Crystal & Space group & Case & Theory & Remark & Result & experiment \\
\hline
monoclinic Sr-Ca-Pd-Ga compound SrCaPd$_2$Ga & P2 & 2 + 2 superlattice & GAM & - & electronic density of states near the Fermi level (within about 0.4 eV) 0.496 states/eV per atom & - \\
PtPdGe & P4/nmm & - & DFT-LDA & - & electronic density of states near the Fermi level (within about 0.4 eV) 0.192 states/eV per atom & - \\
orthorhombic Sn$_6$TeSe & Pmm2 & 2 + 2 superlattice & DFT (PBEsol) & doubtful: differences from other cells or methods may come from unequal k-meshes, smearings or other settings & electronic density of states near the Fermi level (within about 0.4 eV) 0.414 states/eV per atom & - \\
cubic Pd-Ga compound PdGa & Pm$\bar{3}$m & - & MS2 & - & electronic density of states near the Fermi level (within about 0.4 eV) 0.351 states/eV per atom & - \\
tetragonal Nb-Pd compound Nb$_2$Pd & I4/mcm & - & DFT (PBEsol) & - & electronic density of states near the Fermi level (within about 0.4 eV) 1.021 states/eV per atom & - \\
L12 MnNi3 & Pm-3m & - & LDA (VWN) & - & electronic density of states near the Fermi level (within about 0.4 eV) 1.234 states/eV per atom; DOS spin polarization near E$_F$ 26.63 %; largest on-site spin moment 2.857 μB & ordered moment 3.5 μB (for Mn, neutron diffraction) \\
hexagonal Mg-Pt-Al-Ga compound Mg$_2$Pt$_2$AlGa & P$\bar{6}$m2 & 1 + 1 superlattice & WC+SOC & - & electronic density of states near the Fermi level (within about 0.4 eV) 0.313 states/eV per atom & - \\
YGe2 & I41/amd & - & DFT-LDA & - & electronic density of states near the Fermi level (within about 0.4 eV) 0.368 states/eV per atom & - \\
orthorhombic HfZrRh$_2$Pd$_2$Ag$_2$ & Pmmm & 1 + 1 superlattice & DFT (PBEsol) & - & electronic density of states near the Fermi level (within about 0.4 eV) 0.319 states/eV per atom & - \\
Ba4PbP & P4/mmm & - & r2SCAN+SOC & - & electronic density of states near the Fermi level (within about 0.4 eV) 0.513 states/eV per atom & - \\
tetragonal Sc-Ti-Ni compound Sc$_3$TiNi$_2$ & P4/mmm & - & WC & - & electronic density of states near the Fermi level (within about 0.4 eV) 1.031 states/eV per atom & - \\
orthorhombic copper nickel oxide (CuNiO$_2$) & Pmmm & 1 + 1 superlattice & WC & - & electronic density of states near the Fermi level (within about 0.4 eV) 0.552 states/eV per atom & - \\